Calculated properties

Compound & Symmetry & Theory & Result & observed \\
\hline
C$_{6}$H$_{12}$N$_{2}$O$_{8}$ & P2$_{1}$/c, no. 14 & r2SCAN+rVV10 & m$_{h}$* (24° from a) 27 m₀; m$_{h}$* along b 48 m₀ & - \\
Ca2IrZnN & P4/mmm & r²SCAN & abs. cross section per particle volume (small sphere in water, 400–700 nm) 19 μm²/μm³; abs. cross section per particle volume (small sphere in water, 700–1350 nm) 8.6 μm²/μm³ & - \\
Ru$_{3}$Cr & P6$_{3}$/mmc, no. 194 & r²SCAN & atomic volume 13 Å³/atom & - \\
Sn$_{3}$InBa$_{2}$ & Cm, no. 8 & r²SCAN & atomic volume 36 Å³/atom & - \\
CrAgTl$_{2}$I$_{6}$ & R3, no. 146 & r2SCAN+U+rVV10 & Cr spin moment magnitude (with SOC) 3.20 μ_B; net spin moment with SOC 3.03 μB per formula unit & - \\
C$_{14}$H$_{8}$Cl$_{2}$O$_{2}$ & P2/c, no. 13 & r2SCAN+rVV10 & carbon 2p occupation number per atom 2.7; normalized first moment of the occupied C 2p projected density of states about the VBM -4.98 eV; hydrogen 1s occupation number per atom 0.7; normalized first moment of the occupied H 1s projected density of states about the VBM -5.85 eV; oxygen 2p occupation number per atom 4.6; normalized first moment of the occupied O 2p projected density of states about the VBM -3.68 eV & - \\
Pb$_{3}$GeBr$_{6}$Cl$_{2}$ & C2/m, no. 12 & r2SCAN shifted to the HSE06 gap with spin–orbit coupling & refractive index at 589 nm in a direction 40° from the a axis 2.38; n(589 nm) at 37° from c 2.51; refractive index along the b axis at 589 nm 2.52 & - \\
InZrNi$_{2}$ & Pmma, no. 51 & r²SCAN & average atomic basin volume of nickel from Bader analysis 13.3 Å3; average atomic basin volume of zirconium from Bader analysis 15.3 Å3; average atomic basin volume of indium from Bader analysis 22.9 Å3 & - \\
indium antimonate & P2$_{1}$/c, no. 14 & r²SCAN & B$_{0}$ 190 GPa & - \\
SrCa2Bi2 & P-3m1 & r2SCAN+rVV10 & stiffness coefficient c$_{11}$ 56.5 GPa; stiffness coefficient c$_{12}$ 24.7 GPa; stiffness coefficient c$_{13}$ 22.4 GPa; stiffness coefficient c$_{33}$ 36.3 GPa; stiffness coefficient c$_{44}$ 24.6 GPa; stiffness coefficient c$_{14}$ -0.7 GPa & - \\
YCa$_{3}$S$_{4}$ & Pmmm, no. 47 & r²SCAN & Im ε$_{inter}$ at ħω = 3 eV 0.14; Im ε$_{inter}$ at ħω = 5 eV 4.2 & - \\
ZnBrF & P2$_{1}$/c, no. 14 & HSE06 & calculated energy band gap 5.1 eV & - \\
VScSi & Pnma, no. 62 & r²SCAN & nearest-neighbour bond length d(V–Si) 2.54 Å; nearest-neighbour bond length d(Sc–Si) 2.78 Å & - \\
TiCoPtZn & F-43m & r²SCAN & Ti 3d PDOS at E$_{F}$ (states/eV/Ti atom) 0.60; Co 3d PDOS at E$_{F}$ (states/eV/Co atom) 0.22; Pt 5d PDOS at E$_{F}$ (states/eV/Pt atom) 0.14; Zn 3d PDOS at E$_{F}$ (states/eV/Zn atom) 0.009 & - \\
platinum & R-3m, no. 166 & r²SCAN & atomic volume 15 Å³/atom & Pt (Fm-3m): volume 15.08 Å³/atom (diffraction) \\
HfTi5Sn3 & P63/mcm & r²SCAN & atomic volume 19 Å³/atom & - \\